First-principles data

Compound; Space group; Case; Functional; Remark; Result; measured
Ag8Cd15Al8RhO32; I-4; -; r2SCAN; -; "density 6.14 g/cm³; energy above competing phases 132 meV/atom; cohesive energy 4.14 eV/atom"; -
AgTe₅; P-1; -; optB86b-vdW; -; "density 6.77 g/cm³; energy above competing phases 86 meV/atom; states at Fermi level 0.47 per eV per atom"; -
Mn4Fe3Ga2; P-1; -; r2SCAN; -; energy of the cheapest swap of two unlike atoms -0.03 eV; -
GaAlSb₂; R3m; -; mBJ; -; theoretical excess of the least direct gap over the band gap in mBJ 0.00 eV; -
Mg₁₁Cd₄BeTe₁₆ (213) surface; I-42m; -; r2SCAN; -; surface energy 0.51 J/m2; -
zinc-blende BePo; F-43m; -; r²SCAN+rVV10; -; mean electron mass 0.36 m_e; -
In₂SnS₄; C2/m; -; HSE06; -; theoretical least direct gap 1.55 eV; -
ZrNb₂C₃ (010) surface; Immm; -; r2SCAN; -; work function 3.41 eV; -
CuAu-ordered copper indium telluride; -; -; r²SCAN+rVV10; -; bulk modulus 52 GPa; CuInTe2 (I-42d): bulk modulus 45.4 GPa
Ga₁₅Mo₈BO₄₈; Fmm2; -; r²SCANh; -; "theoretical band gap with spin-orbit coupling 1.95 eV; density 5.87 g/cm³; energy above competing phases 115 meV/atom"; -
BiSb3Te6; R-3m; interstitial F; the study of a defect (r²SCAN+rVV10, against HSE06's band edges); -; "defect's formation energy in mid-gap, under the growth that favours it 0.95 eV; interstitial's formation energy in mid-gap, from its element -2.38 eV"; -
Ag₁₆RhSn₇Te₈S₁₆; P1; -; r²SCAN+rVV10; -; "density 5.61 g/cm³; energy above competing phases 104 meV/atom; cohesive energy 3.34 eV/atom; states at Fermi level 0.00 per eV per atom"; -
Hf₅NbSi₄; P4/m; -; r2SCAN; 34% if the elements aren't told apart; share of the equilibrium shape on its main form of face 19.2 %; -
Tb2SeS; R3m; (01-12) surface; r2SCAN; on the Tb side of (01−12), next to Tb; "barrier to splitting adsorbed NH3 in r2SCAN 0.55 eV; energy of NH3's fragments side by side in r2SCAN -2.90 eV; transition-state energy for splitting NH3 in r2SCAN -0.467 eV"; -
Ba4Nb2WO12; R-3m; -; a fit to the RPA's screening (on r²SCAN's bands); -; inverse range of the screening 1.41 Å⁻¹; -
NaCu₄Sb₂; R-3m; -; r2SCAN; -; "density 6.57 g/cm³; energy above competing phases 10 meV/atom; cohesive energy 3.23 eV/atom; states at Fermi level 0.24 per eV per atom"; -